PBEsol+D3(BJ) predicts that the Mg5Sb(100) surface (Cmmm, No. 65) (11.1 Å slab) (remark: doubtful: it includes the strain energy of another functional's geometry) has a surface energy per unit area of 0.98 J/m^2. HISS predicts that the Cd3ZnS3Te(11-20) surface (P3m1, No. 156) (6.2 Å slab) has a calculated Eg^dir of 3.002 eV. HSEsol predicts that neutral V_Ti (site 2 of 6) in Ti4O (Pmmm, No. 47) (periodic cell with 30 atoms) (remark: doubtful: the average over energy may be far from the value at the Fermi level itself, and can even change the other way) has a density of states within about 0.4 eV of the Fermi energy of 0.504 states/eV per atom. SevenNet-0 (machine-learned potential) gives the (100) facet of rubidium tetrachlorochromate(II) (I4/mmm, No. 139) (5.0 Å slab) a surface energy per unit area of 0.13 J/m^2. r2SCAN predicts that ReIr4 (I4/m, No. 87) has a bulk modulus B of 380 GPa. r2SCAN gives Ca8Mg5Zn (Cmmm, No. 65) a density of states within about 0.4 eV of the Fermi energy of 0.733 states/eV per atom and a ΔE_mix vs. I4/mmm Ca4Mg3 and I4/mmm Ca4Zn3 of 2.178 meV per atom. PBEsol gives a (0001) slab of Fe2Co3 (~8 Å slab cut parallel to {111} of the cubic parent structure, with Ni occupying the outermost Co sites) a density of states within about 0.2 eV of the Fermi energy of 0.944 states/eV per atom, a near-EF spin polarization of -70.55 % and a largest atomic spin magnetic moment of 2.798 μB. PET-MAD-S 1.6 (machine-learned potential) predicts that neutral Ga_i in Sr2MgAg4Ga3 (P-4m2, No. 115) (30-atom cell, chemical potentials of the pure elements) has an E_form of 1.07 eV. r2SCAN gives HfZrIr2Sb2 (P-42m, No. 111) an enthalpy of formation of -0.78 eV atom⁻¹. HSE12 gives Mg2Rh (Cmcm, No. 63) a density of states within about 0.4 eV of the Fermi energy of 0.218 states/eV per atom. HSE06 predicts that Y_Hf in Hf3Zn3N (Fd-3m, No. 227) (on 1 of 12 sublattice sites) has a substitutional energy of 0.28 eV. PBEsol predicts that neutral V_Au in AuNiSb (F-43m, No. 216) (24-atom cell, chemical potentials of the pure elements) has an E_form of 0.73 eV. PET-OMat-S (machine-learned potential) predicts that Nb4Ru4CN3 (I4mm, No. 107) has an enthalpy of formation of -0.48 eV atom⁻¹. r2SCAN gives neutral Al_i in CaAl2Se4 (Cccm, No. 66) (periodic cell with 28 atoms) a maximum displacement of a host atom from its unrelaxed position of 0.078 Å. r2SCAN predicts that Al substituting for Ga in AgCd2GaS4 (Pmn21) (1 in 4) has a calculated widest gap in the density of states around EF of 1.682 eV and a calculated electronic gap between occupied and empty levels of 1.682 eV. In experiments on undoped AgCd2GaS4 (Pmn21), the band gap is 2.28 eV (single crystal, 297 K, optical absorption edge). r2SCAN predicts that neutral V_In in Ti6PdIn (Pm-3, No. 200) (periodic cell with 32 atoms) has a density of states within about 0.4 eV of the Fermi energy of 1.266 states/eV per atom. BEEF-vdW gives In_Mg in Ca4MgAu (F-43m, No. 216) (on 1 of 4 sublattice sites) (remark: doubtful: it includes the strain energy of another functional's geometry) a substitutional energy of -0.74 eV. PBEsol predicts that Na2NiGaF7 (Imma) (remark: not the ground state) has a largest atomic spin magnetic moment of 1.677 μB. r2SCAN predicts that the aluminum(001) surface (P4132, No. 213) (8.7 Å slab) has an average nearest-neighbor distance of 2.688 Å, a film thickness t from the outermost nuclear positions of 7.826 Å and a closest atom–atom distance of 2.592 Å. optB88-vdW predicts that the (010) surface of Ca4AuSnN2 (Amm2) (8.7 Å film) has a workfunction of 3.14 eV. PBEsol predicts that the La5RuSn2(010) surface (Pbam, No. 55) (18.7 Å slab) has a calculated energy gap of 0.00 eV. r2SCAN+D3(BJ) predicts that the (100) surface of In5GaP6 (C2) (6.2 Å film) has a surface energy per unit area of 0.92 J/m^2. LDA predicts that delafossite CuGaO2 (R-3m) has a calculated widest gap in the density of states around EF of 0.951 eV and a calculated electronic gap between occupied and empty levels of 0.951 eV. As measured, CuGaO2 (R-3m) has a band gap of 2.55 eV (powder, optical absorption). PBEsol gives Ba3Sr3Mg2 (Immm, No. 71) a Debye temperature derived from elastic moduli of 149.4 K.